With LDA, we obtain for a sheet of MnSnS4 (remark: doubtful: the moment doesn't fit the electron count, so bands are partly filled on this k-mesh) a maximum atom-resolved spin moment of 3.124 μ_B.

With PBEsol, we obtain for Ge8Sn4SeSTe10 (Cm) a ΔE_mix vs. P3m1 Ge₄Sn₂SeTe₅ and P3m1 Ge₄Sn₂STe₅ of 0.450 meV/atom.

With LDA, we obtain for the Sc₇Y₃ (100) surface (C2/m, #12) (film 8.3 angstroms in thickness) (remark: doubtful: it includes the strain energy of another functional's geometry) a surface energy per unit area of 1.34 J/m2.

With PBEsol, we obtain for the Au₃MgZn₄ (010) surface (C2/m, #12) (film 9.1 angstroms in thickness) a work function Φ of 4.27 eV.

With vdW-DF, we obtain for MgO₂ (Pa3̄, #205) a computed width of the largest electronic gap close to E_F of 4.100 eV and a computed energy gap between occupied and unoccupied states of 4.100 eV. When MgO2 (Pa-3) is measured, the optical gap is 4.41 eV (nanostructure, UV-Vis absorption).

Calculations on a neutral Mo-on-Ti antisite (site 1 of 2) in Ti2WMoS8 (Pmm2) (24-atom cell) with HSEsol yield a density of states within about 0.4 eV of the Fermi energy of 0.351 states/eV per atom.

Calculations on the (110) surface of LaCN2F (P21/m) (12.6 Å film) with rev-vdW-DF2 yield a valence band maximum below the vacuum level of 5.50 eV.

With r2SCAN+D3(BJ), we obtain for a 2D sheet of In₄SSe₃ (Pm, #6) (thickness 1 layer) (remark: doubtful) an electron affinity (EA) of 4.27 eV.